First-principles data

PBE gives the ordered RhGe0.5Si0.5 (100) surface [Pmn21, orthorhombic] (8.0 Å film) a density of states within about 0.2 eV of the Fermi level of 0.618 states/eV per atom.
MACE-MPA-0+D3(BJ) (machine-learned potential) predicts that Sn2S3Te [R-3m] has an elastic constant C44 of 21.47 GPa, a Poisson's ratio (Hill average) of 0.283, a longitudinal speed of sound in a polycrystal of 3.713 km/s, a transverse speed of sound in a polycrystal of 2.041 km/s and an elastic Debye temperature of 231.8 K.
HSE06 predicts that the (001) surface of SrSi2 [P4332] (6.5 Å film) has a work function of 3.59 eV.
PBE gives the (001) surface of NaMnF4 [P21/c] (11.2 Å film) a calculated band gap of 1.53 eV.
r2SCAN gives the intermetallic RuNiAl3 (110) surface [I4mm, tetragonal] (6.5 Å film) a work function of 4.68 eV.
LDA gives gallium telluride (Ga3Te4) [Fd-3m, cubic] a density of states within about 0.4 eV of the Fermi level of 0.305 states/eV per atom, a shear modulus (Hill average) of 11.39 GPa, a Young's modulus (Hill average) of 31.86 GPa, an elastic constant C11 of 56.68 GPa, an elastic constant C12 of 49.88 GPa and an elastic constant C44 of 24.02 GPa.
RPBE gives the hcp Ag (0001) surface [P63/mmc, hexagonal] (4.7 Å film) (remark: doubtful) a density of states within about 0.2 eV of the Fermi level of 0.287 states/eV per atom.
PBE predicts that M'-type TaYO4 (remark: doubtful: it includes the strain energy of another functional's geometry) has an energy of formation of -3.32 eV per atom. Measurements on it find a formation enthalpy of -2067 kJ/mol (M' monoclinic, powder, 298 K, oxide melt solution calorimetry with literature oxide enthalpies).
PBEsol gives the Si2As2O (010) surface [Cmc21, orthorhombic] (12.6 Å film) an ionization potential of 5.04 eV.
PBE gives the intermetallic PdNi (001) surface [Pmmn, orthorhombic] (10.8 Å film) a density of states within about 0.2 eV of the Fermi level of 1.664 states/eV per atom, a spin polarisation near the Fermi level of -79.73 % and a largest spin moment on one atom of 0.862 μB.
LDA gives the (10-10) surface of TiS [P63/mmc] (13.8 Å film) a surface energy of 1.49 J/m².
r2SCAN+D3(BJ) predicts that a sheet of BiSbTe3 [P21/m, monoclinic] (2 layers) has an electron affinity of 4.26 eV.
r2SCAN predicts that a neutral Sn vacancy (V_Sn) (site 3 of 3) in ordered Sn0.3Si0.7 [Cm, monoclinic] (30-atom cell, Sn-rich) (remark: doubtful) has a defect formation energy of 3.21 eV.
PBEsol0 predicts that Cr2CdS4 thiospinel has a calculated widest gap near the Fermi level of 2.555 eV, a calculated gap between filled and empty levels of 2.555 eV and a largest spin moment on one atom of 2.876 μB. In the lab, it shows an optical gap of 1.6 eV (spinel, 300 K, approximate) and an ordered moment of 3 μB (normal cubic spinel, single crystal, for Cr, 2 K, SQUID magnetometry).
HSE06 predicts that a neutral Li vacancy (V_Li) in chalcopyrite InLiTe2 [I-42d, tetragonal] (32-atom cell) has a calculated widest gap near the Fermi level of 1.996 eV, a calculated gap between filled and empty levels of 0.000 eV, a net spin moment of the cell of 0.999 μB and a largest spin moment on one atom of 0.119 μB. In experiments on undoped InLiTe2 (chalcopyrite, I-42d), the band gap is 1.46 eV.
LDA gives the (100) surface of VMoC [I-4m2] (4.2 Å film) a work function of 4.66 eV.
optB88-vdW predicts that P substituting for Si (P_Si) (site 4 of 4) in ordered Si0.5Ge0.5 [Pm, monoclinic] (1 in 16) (remark: doubtful: it includes the strain energy of another functional's geometry) has a substitution energy of 0.45 eV.
PBE gives O substituting for N (O_N) (next to 2 Hf and 4 Ti) in ordered Hf0.2Ti0.8N [C2/m, monoclinic] (1 in 15) a density of states within about 0.4 eV of the Fermi level of 0.422 states/eV per atom.
r2SCAN gives ordered In0.75Ga0.25P [Pm, monoclinic] a bulk modulus of 72 GPa.
PBEsol gives the (001) face of scandium aluminum arsenide (Sc2AlAs3) [Immm, orthorhombic] (5.7 Å film) a density of states within about 0.2 eV of the Fermi level of 0.540 states/eV per atom.
PBEsol predicts that In substituting for Si (In_Si) in 3C-SiC [F-43m, cubic] (1 in 16) (remark: doubtful) has a net spin moment of the cell of 0.255 μB and a largest spin moment on one atom of 0.012 μB.
r2SCAN gives a neutral O vacancy (V_O) (site 5 of 6) in ordered Mg0.5Zn0.5O [P3m1, trigonal] (48-atom cell, from the pure elements) a defect formation energy of 5.80 eV.
PBE+D3 predicts that the BaCO3 (001) surface [Pnma, orthorhombic] (13.3 Å film) has an electron affinity of 0.44 eV.
LDA predicts that CuPt-ordered Ga2AsSb [R3m] has a density of states within about 0.4 eV of the Fermi level of 0.055 states/eV per atom.